With r²SCAN0, we obtain for jalpaite (CuAg3S2) (at the r2SCAN geometry) a computed electronic band gap of 1.89 eV. In experiments on it, the band gap is 1.05 eV (room-temperature tetragonal, powder, 300 K, diffuse reflectance).
With B3LYP, we obtain for half-Heusler LiCdP [F-43m] a formation energy of -0.61 eV atom⁻¹.
With r²SCAN, we obtain for YbNaP2S6 [No. 2] a formation energy of -0.98 eV atom⁻¹.
Calculations on CsCl-type PdLu with MS2 yield a cell parameter a of 3.403 Å. In experiments on PdLu (Pm-3m), a = 3.415 Å (diffraction).
With LDA, we obtain for double perovskite TaAlCa2O6 a static dielectric constant of 20.3. Experiment gives Ca(Al0.5Ta0.5)O3 (alloy, perovskite, P21/c) a static permittivity of 20 (ceramic, microwave frequency).
Calculations on stannite CZTSe with HSE06+D3 yield an average volume per atom of 22.4 Å³/atom. In the lab, it shows a volume of 22.93 Å³/atom (diffraction).
Calculations on antifluorite magnesium stannide with HSE (remark: of the electrons alone, at long wavelengths) yield a refraction index of 3.96 and a linear birefringence of 0.000. In the lab, it shows a refractive index of 3.94.
Calculations on Lu7CsS11 [No. 64] with RPBE yield a formation energy of -1.94 eV atom⁻¹.
Calculations on chalcopyrite copper indium diselenide with r²SCANh yield an elastic modulus C33 of 82.4 GPa, an elastic modulus C44 of 34.5 GPa and an elastic modulus C66 of 33.9 GPa.
Calculations on A-type praseodymium sesquioxide with r²SCAN+D4 yield a cell parameter a of 3.890 Å and a lattice parameter c of 6.062 Å. When it is measured, a = 3.85, c = 6 Å (powder X-ray diffraction).
With GGA-PBEsol, we obtain for chalcopyrite silver aluminium sulfide [No. 122] an average volume per atom of 20.7 Å³/atom. In the lab, AgAlS2 (I-42d) shows a volume of 20.80 Å³/atom (diffraction).
Calculations on Rb2CuCl4 (rubidium tetrachlorocuprate) [No. 64] with HSE06+D3 yield a computed Eg (direct) of 3.19 eV.
Calculations on SnBaS2 [No. 14] with revPBE+D3 yield a cell parameter a of 6.088 Å, a unit-cell parameter b of 11.965 Å, a lattice parameter c of 6.200 Å and a beta of 97.57 °. In the lab, it shows a = 6.092, b = 12.162, c = 6.246 Å (monoclinic, P21/c setting, powder XRD, on the paper's own axes).
With rev-vdW-DF2, we obtain for cubic zirconium mononitride an effective isotropic shear modulus μ of 153 GPa, an orientation-averaged Young's modulus of 385 GPa, a polycrystalline Poisson's ratio ν of 0.253, an elastic modulus C11 of 561 GPa, an elastic modulus C12 of 109 GPa and an elastic modulus C13 of 109 GPa. Measurements on ZrN (Fm-3m) find a shear modulus of 153 GPa (rock salt, average shear modulus), a Young's modulus of 510 GPa (fcc), a Poisson's ratio of 0.25, a C11 of 471 GPa (295 K, neutron scattering) and a C12 of 88 GPa (295 K, neutron scattering).
Calculations on Pd [Fm-3m] with rVV10 yield a speed of sound for longitudinal waves of 4.40 km/s, a shear-wave speed of 1.98 km/s and a θ_Debye of 260 K. Experimentally, it has a longitudinal speed of sound of 4372 m/s (polycrystal, 293 K), a transverse speed of sound of 1900 m/s, or 1.9 km/s (fcc) and a Debye temperature of 275 K (fcc, 298 K, calorimetric).
Calculations on MAX-phase GaTi2N with GGA-PBEsol yield an elastic modulus C33 of 300 GPa, an elastic modulus C44 of 129 GPa and an elastic modulus C66 of 118 GPa.
Calculations on B4C (boron carbide) [No. 8] with r²SCAN+D3 yield a computed Eg (direct) of 3.49 eV. Measurements on B4C (R-3m) find a band gap of 2.09 eV (boron carbide, exact stoichiometry not stated; later revised value).
With GGA-PBE, we obtain for α-lithium iodate (remark: of the electrons alone, at long wavelengths) a refraction index of 1.90 and a linear birefringence of 0.141. Measurements on LiIO3 (P63) find a refractive index of 1.883 (hexagonal, at 633 nm) and a size of the birefringence of 0.1406 (α, single crystal, at 1060 nm).
Calculations on CrF3 (chromium trifluoride) [No. 167] with HSEsol yield a computed electronic band gap of 5.13 eV.
With vdW-DF3-opt2, we obtain for delta-cesium lead triiodide [No. 62] a formation energy of -1.05 eV atom⁻¹. In experiments on CsPbI3 (Pnma), the formation enthalpy is -538.9 kJ/mol, or -1.117 eV/atom (solution calorimetry in DMSO).
With BEEF-vdW, we obtain for GdC2 (gadolinium dicarbide) [No. 139] a formation energy of -0.25 eV atom⁻¹. Measurements on it find a formation enthalpy of -25 kcal/mol (298 K).
Calculations on C15 NbCr2 [Fd-3m] with r²SCAN+rVV10 yield an effective isotropic shear modulus μ of 65.1 GPa, an orientation-averaged Young's modulus of 180 GPa, a polycrystalline Poisson's ratio ν of 0.379, an elastic modulus C11 of 317 GPa, an elastic modulus C12 of 213 GPa and an elastic modulus C13 of 213 GPa. As measured, it has a shear modulus of 79.6 GPa (experiment quoted from Chu et al. 1995), a Young's modulus of 214.1 GPa (experiment quoted from Chu et al. 1995) and a Poisson's ratio of 0.32 (experiment quoted from Thoma et al. 1997).
Calculations on benitoite (TiBaSi3O9) with PBE0 yield a formation energy of -3.10 eV atom⁻¹.
Calculations on LiNb3O8 (lithium triniobate) [No. 14] with LDA yield a static dielectric constant of 33.5. Experimentally, it has a static permittivity of 34.